With LDA, we obtain for a nanosheet of monoclinic W3S5Te in Cm (1-layer slab) (remark: doubtful) a conduction band minimum below the vacuum level of 3.58 eV. Calculations on monoclinic CoAg2Cu (0 1 0) in C2/m (film thickness 5.4 Å) with PW91 yield a net spin moment of 0.44 Bohr magnetons per atom. Calculations on orthorhombic Ca2Ag7 in Cmcm with SCAN (remark: doubtful: it includes the strain energy of another functional's geometry) yield an E_form of -0.23 eV per atom. Measurements on Ca2Ag7 (Cmcm) find a formation enthalpy of -169 kJ/mol (by solution calorimetry). With rigid-ion Morse (force field), we obtain for tetragonal BaSrTiSnO6 in I-4 (remark: doubtful: the cell and its end members may not have kept one structure) an energy of mixing ΔE_mix (reference states: Sr2TiSnO6 and Ba2TiSnO6, both in space group I4/m) of 4.222 meV atom⁻¹. With r2SCAN, we obtain for a Ga atom occupying a Si lattice site in orthorhombic Y2AlSi2 in Immm (doped with 16.7% gallium) an a-axis lattice constant of 4.089 angstrom and a c of 8.779 angstrom. Calculations on tetragonal SnGe2N4 in I-42d with PBEsol yield an average volume per atom of 12.4 Å³ per atom. Calculations on a (0001) surface slab of Li5In4 (~9 Å slab cut parallel to {111} of the cubic parent structure, with Cd occupying the outermost Li sites) with r2SCAN (remark: doubtful) yield an E_vac − EF of 4.05 eV. With PBE, we obtain for the (010) surface of Cd3Zn2S5 in Cm (8.1 Å film) a surface energy γ of 0.34 J m-2. Calculations on orthorhombic Cu2MnSn (0 0 1) in Cmcm (film thickness 8.6 Å) with PBEsol yield a net spin moment of 0.93 Bohr magnetons per atom. With PET-OMat-S (machine-learned potential), we obtain for a neutral Cu vacancy in delafossite CuGaO2 (28-atom supercell, referenced to the pure elements) a formation energy of 0.82 eV. With GW (G₀W₀@PBE), we obtain for orthorhombic SrPbZrTiO6 in Pmm2 a calculated band-gap energy of 4.24 eV. With PBE, we obtain for hexagonal Mn3Sn (0001) in P6_3/mmc (film thickness 6.5 Å) a surface energy γ of 1.62 J m-2.